compound  symmetry  system  theory  remark  result  expt.
Pd3Si  Pnma  -  vdW-DF-cx  -  cell parameter a 5.717 angstrom; b lattice parameter 7.567 angstrom; c-axis length 5.292 angstrom  a = 5.735, b = 7.555, c = 5.26 Å (diffraction, on the paper's own axes)
tetragonal S1 Si1 Zr1  P4/nmm, tetragonal  -  vdW-DF-cx  without LO-TO splitting  highest Γ-point phonon frequency 355 1/cm  highest zone-centre phonon 347 cm⁻¹ (tetragonal PbFCl-type, single crystal, 300 K, Raman spectroscopy)
hexagonal close-packed Ti  -  -  RPBE  -  bulk elastic modulus 105 GPa  bulk modulus 108.4 GPa (α)
olivine LiFePO4  -  -  PBE0  in its own antiferromagnetic order  total magnetic moment per atom 0.00 μ_B/atom  saturation moment per atom 0.6286 μB (orthorhombic olivine, single crystal, in a saturating field, 5 K, pulsed-field magnetization)
trigonal Ba3 Ni1 O9 Ta2  P-3m1, trigonal  -  HSE06+D3  -  ΔH_f -3.02 eV/atom  -
cubic AlAs  -  r2SCAN-D4 optimized structure  r²SCAN  of the electrons alone, at long wavelengths  refractive index 2.86; optical anisotropy Δn 0.000  refractive index 3.2 (sphalerite, at 540 nm)
hexagonal PtPb  -  -  optB88-vdW  -  average volume per atom 23.2 A^3/atom  volume 21.49 Å³/atom (diffraction)
inverse spinel NiFe2O4  Imma, orthorhombic  -  GGA-PBE  -  spin moment at the Ni site 1.39 μ_B; spin moment at the Fe site 3.53 μ_B  NiFe2O4 (Fd-3m): ordered moment 4.73 μB (for Fe, octahedral site, neutron diffraction); NiFe2O4 (inverse spinel, Fd-3m): ordered moment 2.22 μB (for Ni, neutron diffraction)